Computed values

- Sc3Ru3GeAs2 (P-62m): DFT (r2SCAN) incompressibility 166 GPa
- La2TiRh4Ge3 (P-4m2): DFT (r2SCAN) incompressibility 139 GPa
- Y2MgIr2 (Immm): DFT (r2SCAN) incompressibility 107 GPa
- Lu(CH3ON)2(HCO2)3 (C2): DFT (r2SCAN) incompressibility 41 GPa
- GeS2 (germanium(IV) sulfide) (I-42d): DFT (r2SCAN) incompressibility 24 GPa; vs measured: GeS2 (amorphous): bulk modulus = 13.5 GPa
- HfTa3Nb (Cmcm): DFT (r2SCAN) incompressibility 171 GPa
- SrV2TeO8 (C2/m): DFT (r2SCAN) incompressibility 51 GPa
- ZrOSe (P2_13): DFT (r2SCAN) incompressibility 133 GPa
- Ca3Zn4Ga2 (C2/m): DFT (r2SCAN) incompressibility 48 GPa
- triclinic La2W2O9: DFT (r2SCAN) incompressibility 103 GPa
- BaVF5 (P2_12_12_1): r²SCAN+U incompressibility 40 GPa
- Ca2LaBiO6 (P2_1/c): DFT (r2SCAN) incompressibility 117 GPa
- NiCu5In2 (P4/mmm): DFT (r2SCAN) incompressibility 135 GPa
- Ti3Ni4Ga2 (P-3m1): DFT (r2SCAN) incompressibility 169 GPa
- MgTi2O4 (I41/a): r²SCAN+U incompressibility 163 GPa
- CaCu5-type lanthanum pentanickel: DFT (r2SCAN) incompressibility 147 GPa; vs measured: bulk modulus = 126.8 GPa (single crystal)
- BaCu2BSe4 (I-42m): DFT (r2SCAN) incompressibility 62 GPa
- Ti5Mn3 (P4/mmm): DFT (r2SCAN) incompressibility 122 GPa
- HfPt2Zn (Pmmn): DFT (r2SCAN) incompressibility 199 GPa
- Ca3Ag2Zn4 (C2/m): DFT (r2SCAN) incompressibility 46 GPa
- BSe (boron monoselenide) (R3m): r²SCAN+rVV10 incompressibility 52 GPa
- YRuAl11 (C2/m): DFT (r2SCAN) incompressibility 103 GPa
- InS (indium(II) sulfide) (P6_3/mmc): r²SCAN+rVV10 incompressibility 32 GPa
- TmRhB4 (Pbam): DFT (r2SCAN) incompressibility 228 GPa